Calculated properties

| compound | space group | system | functional | remark | result | experiment |
|---|---|---|---|---|---|---|
| Ge3As4 | I-43d | +1.6% biaxial strain in the (001) plane, other dimensions held | GGA-PBEsol | - | elastic strain energy 1.732 meV per atom; average in-plane stress (tensile positive) 0.753 GPa | - |
| W3Mo | Pm-3n | - | GGA-PBE | - | cell volume per atom 16.1 A^3/atom | - |
| ZrTa3Si4 | Pm | - | RPBE | - | ΔH_f -0.51 eV atom⁻¹ | - |
| Sb2Te3 | - | ultrathin sheet | PBE+D4 | - | valence band maximum below the vacuum level 5.00 eV | - |
| wurtzite InN | P63mc | - | GGA-PBE | doubtful | stiffness matrix element C44 46.21 GPa; isotropic Poisson ratio (VRH) 0.315; Vickers hardness H_V from an empirical formula 7.895 GPa; longitudinal sound velocity v_l (polycrystalline) 5.379 km s⁻¹; transverse sound velocity v_t of the polycrystalline aggregate 2.794 km s⁻¹; Debye temperature derived from elastic moduli 369.7 K | nanoindentation hardness = 8.8 GPa (295 K, nanoindentation on the basal faces), Debye temperature = 674 K (300 K); InN (P63mc): C44 = 55 GPa (film, grazing-incidence inelastic x-ray scattering) |
| ordered MoS0.5SeTe0.5 | P3m1 | - | r²SCAN+D3(BJ) | - | ΔH_f -0.68 eV atom⁻¹ | - |
| zinc-blende ZnS | F-43m | - | Stillinger-Weber (force field) | - | cell volume per atom 19.7 A^3/atom | volume = 19.09 Å³/atom (diffraction) |
| HfNb2MoN4 | Cm | uniaxially strained by +1.5% along [001] | GGA-PBE | - | electronic DOS in a window of about ±0.2 eV centered on the Fermi energy 0.330 states/eV per atom; elastic strain energy 3.175 meV per atom; axial stress under uniaxial loading (tensile positive) 6.435 GPa | - |
| Y2SSe2 | P-6m2 | -1% biaxial strain parallel to (0001) | SCAN | - | cell volume per atom 29.1 A^3/atom | - |
| HfSiN2O | P21 | lattice fixed to that of GeSiN2O | LDA+U | - | theoretical lowest direct band-gap energy E_dir 3.286 eV | - |
| cubic perovskite BaTiO3 | - | initialized in Pm-3m symmetry | PBE+U | - | energy relative to the P4mm phase 0.05 meV per atom | - |
| WVSSe3 | P3m1 | - | DFT-LDA | - | electronic DOS in a window of about ±0.2 eV centered on the Fermi energy 0.446 states/eV per atom; electron spin polarization in an energy window around E_F -8.39 %; maximum site-projected spin moment 0.442 μB | - |
| tetragonal La4Ni3O10 | - | - | GGA-PBE | - | electronic DOS in a window of about ±0.4 eV centered on the Fermi energy 0.222 states/eV per atom | - |
| B2 ErZn | Pm-3m | -2% uniaxial strain along [110] | r²SCAN+D4 | - | net spin moment 1.44 μ_B/atom | - |
| ordered In0.5Ga0.5Sb | P3m1 | - | GGA-PBE | doubtful | isotropic shear modulus μ (Hill approximation) 22.42 GPa; Hill Young's modulus E_H 56.33 GPa; stiffness matrix element C11 70.00 GPa; stiffness matrix element C12 25.02 GPa; stiffness matrix element C13 17.79 GPa; stiffness matrix element C33 85.83 GPa | - |
| ordered PbS0.25Se0.5Te0.25 | C2/m | - | GGA-PBEsol | - | ΔH_f -0.48 eV atom⁻¹ | - |